According to r2SCAN+rVV10, C10H12CdN4O4 (No. 2) has an elastic modulus c24 of -0.7 GPa, an elastic modulus c25 of -1.0 GPa, an elastic modulus c26 of -1.7 GPa, an elastic modulus c34 of 14.0 GPa, an elastic modulus c35 of -7.4 GPa and an elastic modulus c36 of 1.2 GPa.
At the r²SCAN level, BaMgF6 (No. 12) shows an elastic modulus c46 of -2.5 GPa.
At the r2SCAN+U level, Mg2FeO4 (Cmmm) shows an elastic modulus c44 of 95.9 GPa, an elastic modulus c55 of 75.4 GPa and an elastic modulus c66 of 90.7 GPa.
According to r²SCAN, MgThN2 (No. 62) has an elastic modulus c44 of 58.6 GPa, an elastic modulus c55 of 63.4 GPa and an elastic modulus c66 of 72.8 GPa.
According to r2SCAN+rVV10, La8Bi3AsTe4 (No. 166) has an elastic modulus c11 of 99.4 GPa, an elastic modulus c12 of 30.9 GPa, an elastic modulus c13 of 45.8 GPa, an elastic modulus c33 of 81.1 GPa, an elastic modulus c44 of 49.6 GPa and an elastic modulus c14 of -22.1 GPa.
At the r²SCAN level, Ba8PdAg2Au (No. 10) shows an elastic modulus c44 of 8.1 GPa, an elastic modulus c55 of 8.3 GPa, an elastic modulus c66 of 6.3 GPa, an elastic modulus c15 of 0.0 GPa, an elastic modulus c25 of -1.0 GPa and an elastic modulus c35 of 0.5 GPa.
According to r²SCAN, K4ZnO3 (P-1) has an elastic modulus c11 of 55.1 GPa, an elastic modulus c12 of 24.5 GPa, an elastic modulus c13 of 25.2 GPa, an elastic modulus c22 of 44.9 GPa, an elastic modulus c23 of 25.2 GPa and an elastic modulus c33 of 36.3 GPa.
According to r2SCAN+rVV10, C10H4Cl2N2S (P-1) has an elastic modulus c24 of -1.6 GPa, an elastic modulus c25 of -1.1 GPa, an elastic modulus c26 of -0.4 GPa, an elastic modulus c34 of 0.9 GPa, an elastic modulus c35 of -2.3 GPa and an elastic modulus c36 of 0.3 GPa.
According to r2SCAN+U, CaLaFeMoO6 (No. 7) has an elastic modulus c44 of 90.2 GPa, an elastic modulus c55 of 74.4 GPa, an elastic modulus c66 of 76.7 GPa, an elastic modulus c15 of 2.7 GPa, an elastic modulus c25 of 3.1 GPa and an elastic modulus c35 of -7.4 GPa.
According to r²SCAN, SrCa3Ag (No. 8) has an elastic modulus c46 of -0.5 GPa.
At the r²SCAN level, Sc2ZrO (No. 65) shows an elastic modulus c44 of 58.7 GPa, an elastic modulus c55 of 51.3 GPa and an elastic modulus c66 of 54.4 GPa.
At the r²SCAN level, Ti4TaN4 (No. 87) shows an elastic modulus c16 of 25.5 GPa.
According to r²SCAN, cubic Tm2O3 has an elastic modulus c11 of 250 GPa, an elastic modulus c12 of 124 GPa and an elastic modulus c44 of 84.2 GPa.
At the r²SCAN level, V7Pd (No. 139) shows an elastic modulus c11 of 278 GPa, an elastic modulus c12 of 182 GPa, an elastic modulus c13 of 146 GPa, an elastic modulus c33 of 323 GPa, an elastic modulus c44 of 55.5 GPa and an elastic modulus c66 of 98.6 GPa.
According to r²SCAN, CrRh2Cu (P4/mmm) has an elastic modulus c11 of 337 GPa, an elastic modulus c12 of 101 GPa, an elastic modulus c13 of 174 GPa, an elastic modulus c33 of 248 GPa, an elastic modulus c44 of 132 GPa and an elastic modulus c66 of 70.8 GPa.
At the r²SCAN level, Zr4RhPt (No. 97) shows an elastic modulus c11 of 186 GPa, an elastic modulus c12 of 158 GPa, an elastic modulus c13 of 93.0 GPa, an elastic modulus c33 of 206 GPa, an elastic modulus c44 of 17.4 GPa and an elastic modulus c66 of 16.3 GPa.
At the r²SCAN level, Ca3Mn2Cu2Sb4 (No. 164) shows an elastic modulus c11 of 115 GPa, an elastic modulus c12 of 38.1 GPa, an elastic modulus c13 of 26.1 GPa, an elastic modulus c33 of 76.7 GPa, an elastic modulus c44 of 30.2 GPa and an elastic modulus c14 of 3.8 GPa.
According to r2SCAN+rVV10, vacancy-ordered double perovskite Rb2SnBr6 (Fm-3m) has an elastic modulus c11 of 24.7 GPa, an elastic modulus c12 of 13.2 GPa and an elastic modulus c44 of 12.1 GPa. Experiment gives Rb2SnBr6 (Fm-3m) a C11 of 19 GPa (Brillouin scattering / ultrasonics), a C12 of 10.4 GPa (Brillouin scattering / ultrasonics) and a C44 of 8.4 GPa (Brillouin scattering / ultrasonics).
According to r2SCAN+rVV10, La4GeP2Se (No. 10) has an elastic modulus c44 of 56.3 GPa, an elastic modulus c55 of 57.5 GPa, an elastic modulus c66 of 43.7 GPa, an elastic modulus c15 of -20.6 GPa, an elastic modulus c25 of 20.4 GPa and an elastic modulus c35 of -2.3 GPa.
At the r²SCAN level, Pd7InSn2 (No. 139) shows an elastic modulus c11 of 165 GPa, an elastic modulus c12 of 124 GPa, an elastic modulus c13 of 127 GPa, an elastic modulus c33 of 165 GPa, an elastic modulus c44 of 48.9 GPa and an elastic modulus c66 of 57.5 GPa.
At the r²SCAN level, Ca4GdO(BO3)3 (No. 8) shows an elastic modulus c46 of 4.5 GPa.
At the r2SCAN+rVV10 level, In2Se3 (R-3c) shows an elastic modulus c11 of 106 GPa, an elastic modulus c12 of 63.7 GPa, an elastic modulus c13 of 46.5 GPa, an elastic modulus c33 of 98.9 GPa, an elastic modulus c44 of 15.1 GPa and an elastic modulus c14 of 1.0 GPa.
According to r2SCAN+rVV10, Sr2HfS4 (Pbam) has an elastic modulus c11 of 105 GPa, an elastic modulus c12 of 46.5 GPa, an elastic modulus c13 of 36.1 GPa, an elastic modulus c22 of 79.4 GPa, an elastic modulus c23 of 41.6 GPa and an elastic modulus c33 of 115 GPa.
At the r²SCAN level, ordered Mg4.5Zn0.5In (No. 123) shows an elastic modulus c11 of 71.5 GPa, an elastic modulus c12 of 32.4 GPa, an elastic modulus c13 of 33.1 GPa, an elastic modulus c33 of 68.7 GPa, an elastic modulus c44 of 26.2 GPa and an elastic modulus c66 of 26.7 GPa.